- CaAg2Si2 [Fmmm, No. 69]: PBEsol atomic volume 18.5 Å³/atom
- BaMgZnGa2 [I-4m2, No. 119]: PBEsol ΔHf -0.33 eV/atom
- sinoite (disilicon dinitride oxide), Ru_Si defect, 6.25% Ru-doped: sX-LDA calculated largest gap near EF 2.755 eV, calculated ε(lowest unoccupied) − ε(highest occupied) 2.755 eV
- SrMg2I6 [C2/m, No. 12]: SevenNet-l3i5+D3(BJ) (machine-learned potential) (remark: without LO-TO splitting) highest-frequency Γ mode without LO–TO splitting 213 cm-1
- PtCu3 [P63/mmc, No. 194], (0001) facet, 4.2 Å thin film: r²SCAN surface formation energy 1.61 J/m^2
- BaCo2F6 [P-31m, No. 162], (11-20) facet, 8.0 Å thin film: r2SCAN+rVV10 total magnetic moment per atom 0.67 Bohr magnetons per atom
- GeBi4Te7 [P-3m1, No. 164], Nb_Bi defect (site 2 of 2), 1 of 12 replaced: MACE-MPA-0 (machine-learned potential) (remark: doubtful: it includes the strain energy of another functional's geometry) energy of substitution 0.58 eV
- TiSi4C5 [I-4, No. 82], Si_C^× defect (next to 4 Si), supercell size: 40 atoms: TASK calculated largest gap near EF 1.550 eV, calculated ε(lowest unoccupied) − ε(highest occupied) 1.550 eV
- VRuNiGa [I-4m2, No. 119]: LDA calculated VBM–CBM gap 0.00 eV
- La2PdAu3Ge4 [P4mm, No. 99], Pt_Au defect (5-fold site), 1 of 12 replaced: r2SCAN+SOC (remark: doubtful: it includes the strain energy of another functional's geometry) energy of substitution -1.12 eV
- ScPdSi [Pnma, No. 62], (001) facet, 7.5 Å thin film: HSE06 calculated VBM–CBM gap 0.00 eV [experimental value: bulk ScPdSi (Pnma): band gap = 0 eV (a metal, no gap)]
- Mg3Zn5S5Se3 [P3m1, No. 156], As_Se defect (site 3 of 3), 1 of 12 replaced: r²SCAN lattice parameter a 3.950 Å, unit-cell edge length c 25.94 Å, avg. dopant–NN distance (4 neighbors) 2.410 Å, relative change in volume per atom -0.053 %